Calculated properties

With HSE, we obtain for Sb(SH)S (space group No. 62) a calculated direct band gap of 2.72 eV.
With HSE, we obtain for Na3BiZn2O6 (space group No. 12) a calculated direct band gap of 2.91 eV.
With HSE, we obtain for SrAsF5 (space group Pbcm) a calculated direct band gap of 6.90 eV.
With HSE, we obtain for orthorhombic silicon diphosphide (space group No. 55) a calculated direct band gap of 1.87 eV. When SiP2 (Pbam) is measured, the optical gap is 1.89 eV (300 K, optical absorption).
Calculations on MgB4 (magnesium tetraboride) (space group No. 62) with GGA-PBEsol yield a calculated direct band gap of 0.76 eV.
Calculations on BaIBr (barium bromoiodide) (space group No. 62) with HSE yield a calculated direct band gap of 4.44 eV. In the lab, it shows an optical gap of 5.35 eV (exciton peak in VUV luminescence excitation spectrum).
Calculations on Cs3OCl (space group No. 221) with HSE yield a calculated direct band gap of 1.56 eV.
Calculations on ordered Cd0.5Zn0.5SiP2 (space group No. 82) with HSE yield a calculated direct band gap of 2.12 eV, a density of 3.69 g/cm3 and a signed distance to the hull of all other phases (positive above) of 11 meV/atom.
Calculations on SrLaZnRuO6 (space group No. 4) with HSE yield a calculated direct band gap of 2.74 eV.
With HSE, we obtain for In3AlP4 (space group P-43m) a calculated direct band gap of 2.07 eV and a calculated band gap in the presence of spin-orbit coupling of 2.04 eV. Experiment gives In3AlP4 (alloy, P63mc) a band gap of 2.05 eV (nanostructure, 300 K, cathodoluminescence).
With HSE, we obtain for MgGa2GeN4 (space group No. 121) a calculated direct band gap of 3.43 eV and a calculated band gap in the presence of spin-orbit coupling of 3.43 eV.
With HSE, we obtain for BaLu2S4 (space group No. 62) a calculated direct band gap of 2.59 eV.
With HSE, we obtain for KSnSb (space group No. 186) a calculated direct band gap of 0.72 eV and a calculated band gap in the presence of spin-orbit coupling of 0.56 eV. Experiment gives KSnSb (P63mc) an optical gap of 0.54 eV (from a Tauc plot for an indirect gap, at an unstated temperature, by diffuse reflectance).
With HSE, we obtain for ordered GaSb0.5As0.5 (space group No. 122) a calculated direct band gap of 1.07 eV. In experiments on GaSb0.5As0.5 (alloy, F-43m), the band gap is 0.81 eV.
With HSE, we obtain for m-gallium telluride a calculated direct band gap of 1.70 eV. As measured, it has a band gap of 1.8 eV (layered, 0 K).
With HSE, we obtain for CaSO4 (space group P6222) a calculated direct band gap of 7.60 eV.